Within r²SCAN+rVV10, nickel monoboride (NiB) (C2/m, no. 12) is found to have a mean atomic volume of 9 Å³/atom. In the lab, NiB (Cmcm) shows a volume of 8.02 Å³/atom (diffraction).
CdCl6NaRbSn (R3, no. 146) was studied in GGA-PBEsol, where its B0 equals 27 GPa.